DFT results

We ran PBE on SnGeO4 (Imm2) and found that its volume is 11.2 Å³/atom.
When TaWCSi (R3m) (-2% biaxial strain in the (0001) plane) is calculated with PET-MAD-S 1.6 (machine-learned potential), the volume is 13.1 Å³/atom.
When SnSiO$_4$ (P2$_1$2$_1$2) is calculated with PBEsol, the volume is 9.7 Å³/atom.
We ran PET-OMat-S (machine-learned potential) on Li3Ru3PdO8 (R-3m) and found that its volume is 10.4 Å³/atom.
When TiC (Fm-3m) is measured, the volume is 10.13 Å³/atom (diffraction). We ran LAK on cubic titanium(IV) carbide and found that its volume is 10.4 Å³/atom.
When TiHfC$_2$ (P4/mmm) is calculated with PBE, the volume is 11.5 Å³/atom.
Measurements on Te (P3221) find a volume of 33.77 Å³/atom (diffraction). When Te (tellurium) (Pm-3m) is calculated with PET-OMat-S (machine-learned potential), the volume is 32.9 Å³/atom.
When InP (F-43m) is measured, the volume is 25.03 Å³/atom (diffraction). When cubic indium monophosphide (F-43m) is calculated with GFN1-xTB (tight binding), the volume is 26.7 Å³/atom.
We ran PET-OMat-S+D3(BJ) (machine-learned potential) on Ga$_2$PAs (P3m1) and found that its volume is 21.5 Å³/atom.
We ran PET-OMat-S (machine-learned potential) on GdAs$_2$AlO$_6$ (R3) (at 7.5 GPa) and found that its volume is 12.5 Å³/atom.
When Ba$_2$ZrPbO$_6$ (Fm-3m) is calculated with PBEsol, the volume is 15.0 Å³/atom.
When SnZnO$_2$ (Pm) (at 1.5 GPa) is calculated with rev-vdW-DF2, the volume is 17.2 Å³/atom.
Measurements on unstrained SiO2 (P6222) find a volume of 13.23 Å³/atom (diffraction). We ran BKS (force field) on SiO2 (P6422) (-0.8% biaxial strain in the (0001) plane) and found that its volume is 13.7 Å³/atom.
We ran CHGNet 0.3.0 (machine-learned potential) on BaSrCa$_2$Ti$_4$O$_{12}$ (I4/mmm) (+1% biaxial strain in the (001) plane) and found that its volume is 12.4 Å³/atom.
When In$_2$O (diindium monoxide) (Pn-3m) is calculated with MS2, the volume is 20.9 Å³/atom.
We ran PBE on PbZrO$_2$Se (P4/mmm) (at 20 GPa) (remark: doubtful: the cells may differ in a second way, such as a distortion that only some of them made, so their differences needn't come from the stated change) and found that its volume is 16.4 Å³/atom.
We ran SevenNet-0+D3(BJ) (machine-learned potential) on BiSbTe$_3$ (R-3m) (R-3m order with 33% unlike pairs) and found that its volume is 32.4 Å³/atom.
We ran MACE-MPA-0 (machine-learned potential) on chromium gallium carbide MAX phase (P6$_3$/mmc) and found that its volume is 11.2 Å³/atom.
In the lab, CaF2 (Fm-3m) shows a volume of 13.50 Å³/atom (100 K, diffraction). We ran PET-OMat-S (machine-learned potential) on fluorite calcium difluoride and found that its volume is 14.0 Å³/atom.
We ran PBEsol on Sn$_2$Te$_3$S (R-3m) and found that its volume is 29.7 Å³/atom.
When MnV$_2$P$_4$O$_{14}$ (P-1) is calculated with PBE+U, the volume is 12.3 Å³/atom.
We ran r2SCAN on In$_3$Ga$_2$AlP$_6$ (Cm) (+1% uniaxial strain along [100]) and found that its volume is 23.1 Å³/atom.
Measurements on NaS (R-3m) find a volume of 26.23 Å³/atom (diffraction). We ran PBE on β-disodium disulfide (P6$_3$/mmc) (started as P63/mmc) and found that its volume is 22.6 Å³/atom.
We ran LDA on ScIn$_2$P$_2$As (P-6m2) and found that its volume is 26.3 Å³/atom.
When AlSc2Ga3N6 (P3m1) (-1% uniaxial strain along [0001]) is calculated with MACE-MPA-0 (machine-learned potential), the volume is 10.1 Å³/atom.
When WTi$_2$SnS$_8$ (C2/m) (+1% uniaxial strain along [001]) is calculated with PBE, the volume is 21.5 Å³/atom.
When PtNiSi$_2$ (Pmc2$_1$) (-1.5% biaxial strain in the (001) plane) is calculated with PET-OMat-S (machine-learned potential), the volume is 13.5 Å³/atom.
Experiment gives ZnSiO3 (C2/c) a volume of 11.05 Å³/atom (diffraction). When ZnSiO$_3$ (zinc metasilicate) (Ibam) is calculated with r2SCAN, the volume is 13.9 Å³/atom.
We ran LDA on TaMoCo$_4$Ni$_2$ (Amm2) (+0.8% biaxial strain in the (010) plane) and found that its volume is 11.2 Å³/atom.
In the lab, unstrained BiOBr (P4/nmm) shows a volume of 20.64 Å³/atom (diffraction). We ran MACE-MPA-0+D3(BJ) (machine-learned potential) on PbFCl-type bismuth(III) oxybromide (-0.75% uniaxial strain along [100]) and found that its volume is 20.6 Å³/atom.
When Li$_2$Co$_3$Ni$_3$C$_2$ (P-4m2) is calculated with PET-OMat-S (machine-learned potential), the volume is 10.3 Å³/atom.
We ran r2SCAN on Cd$_3$BN$_3$ (P4/mmm) and found that its volume is 13.4 Å³/atom.